1. rhombohedral GeCl (space group R-3m, No. 166): r2SCAN volume per atom 29 Å³/atom
2. BaY2F8 (space group C2/m): r2SCAN volume per atom 14 Å³/atom
3. tetragonal MgNi2Si2 (space group I4/mmm, No. 139): r2SCAN volume per atom 14 Å³/atom
4. triclinic FeAl8Si7O28 (space group P1, No. 1): PBE0 volume per atom 11 Å³/atom
5. Na3GdI2Br4 (space group P21/c): r2SCAN volume per atom 33 Å³/atom
6. tetragonal TaPt6Zn (space group P4/mmm, No. 123): r2SCAN volume per atom 15 Å³/atom
7. triclinic Tb2CuGe4O12 (space group P-1, No. 2): HSE06 volume per atom 13 Å³/atom [expt.: volume 13.33 Å³/atom (diffraction)]
8. triclinic Mn4Al11, NM calculation: r2SCAN volume per atom 14 Å³/atom [expt.: Mn4Al11 (P-1): volume 14.45 Å³/atom (diffraction)]
9. In31TiTe16S32 (space group P1): r²SCAN+rVV10 volume per atom 31 Å³/atom
10. tetragonal CaBeS2 (space group I-42d, No. 122): HSE06 volume per atom 19 Å³/atom
11. zinc-blende ZnS (space group F-43m, No. 216): optB86b-vdW volume per atom 20 Å³/atom [expt.: volume 20.51 Å³/atom (diffraction)]
12. tetragonal In2GeSe (space group I-42d, No. 122): r²SCANh volume per atom 29 Å³/atom
13. LaTaON2 (space group P1): r2SCAN volume per atom 13 Å³/atom
14. tetragonal LiPd4Au4 (space group I4/mmm, No. 139): r2SCAN volume per atom 16 Å³/atom
15. triclinic Mn6Ga29 (space group P-1, No. 2): r2SCAN volume per atom 17 Å³/atom
16. tetragonal Nb4N5 (space group I4/m, No. 87): r2SCAN volume per atom 11 Å³/atom [expt.: volume 11.28 Å³/atom (diffraction)]
17. hexagonal vanadium digermanide (space group P6222, No. 180): r2SCAN volume per atom 14 Å³/atom
18. tetragonal Rh18Zn10SiB8 (space group P4/mbm, No. 127): r2SCAN volume per atom 12 Å³/atom
19. orthorhombic CsCd2Cl5 (space group Cmcm, No. 63): r²SCAN+rVV10 volume per atom 28 Å³/atom
20. Na2VO3 (space group C2/m): r²SCAN+rVV10 volume per atom 11 Å³/atom
21. orthorhombic ScFe3Si2 (space group Pmmn, No. 59): r2SCAN volume per atom 14 Å³/atom
22. trigonal Mg2HfN2 (space group P-3m1, No. 164): r²SCAN+rVV10 volume per atom 13 Å³/atom
23. Ba2PtAl (space group R3m): optB86b-vdW volume per atom 37 Å³/atom
24. monoclinic GdNiO2 (space group C2/m, No. 12): HSE06 volume per atom 16 Å³/atom